First-principles data

trigonal HgLiCsF6 (P3m1, no. 156) was studied in LDA (remark: doubtful: the average over energy may be far from the value at the Fermi level itself, and can even change the other way), where its density of states within about 0.2 eV of the Fermi energy equals 0.849 states/eV per atom.

Within r²SCAN, monoclinic Ga2CaS2Te2 (C2, no. 5) (remark: without LO-TO splitting) is found to have a highest-frequency Γ mode without LO–TO splitting of 352 cm^-1.

Within PBEsol, orthorhombic Al5GaP3As3 (Pmm2, no. 25) is found to have a ΔHf of -0.48 eV atom⁻¹.

Within HSE06, cubic TiCs2I6 (Fm-3m, no. 225) is found to have a density of 4.415 g cm⁻³, an average nearest-neighbor distance ⟨dNN⟩ of 3.061 angstrom, a unit-cell edge length a of 11.74 angstrom and a ⟨dNN⟩ (Ti site, 6-fold coordination) of 2.749 angstrom. When it is measured, a = 11.5 Å.

Within HSE06, orthorhombic Au3La2Si (Pmm2, no. 25) is found to have a volume per atom of 23.8 Å³/atom.

hexagonal Ta2CSb (P63/mmc, no. 194) was studied in r2SCAN+SOC, where its density of states within about 0.2 eV of the Fermi energy equals 0.403 states/eV per atom.

Within PBEsol, TiV2MoO6 (R3) (-1.2% biaxial strain in the (11-20) plane) is found to have a magnetic moment per atom of 0.20 Bohr magnetons per atom.

orthorhombic TaLuN2O (Pmc21, no. 26) (cell parameters taken from LaTaN2O) was studied in HSE06 (remark: without LO-TO splitting), where its highest-frequency Γ mode without LO–TO splitting equals 941 cm^-1.